DFT results

Crystal	Symmetry	System	Theory	Remark	Result	experiment
tetragonal Al₃EuRu	P4/mmm, no. 123	-	PBE+U	-	ΔHf -0.33 eV per atom	-
rhombohedral NiPd	R-3m, no. 166	biaxial ε∥ = +1%, (0001) plane	LDA	-	computed band gap Eg 0.00 eV	-
cubic Cu₈O₂SSe	F-43m, no. 216	biaxial ε∥ = -3%, (001) plane	rev-vdW-DF2	-	effective mass of electrons 0.19 m_0	-
zinc-blende GaP	F-43m	-	LDA	-	V/N 19.5 Å³/atom	volume 20.24 Å³/atom (diffraction)
Li2Fe2PAs	P4mm	+3% biaxial strain in the (110) plane	r²SCAN	-	D(E) averaged from about 0.2 eV below to about 0.2 eV above EF 0.518 states/eV per atom	-
orthorhombic Re₃Te₈W	Imm2, no. 44	-	LDA	-	D(E) averaged from about 0.4 eV below to about 0.4 eV above EF 0.544 states/eV per atom	-
monoclinic Mo₄SSe₇	Pm, no. 6	-	PBE+D3(BJ)	doubtful	effective mass of electrons 0.54 m_0	-
trigonal F₆FeLiNa₂	P-3m1, no. 164	-	PBE	-	V/N 13.4 Å³/atom	-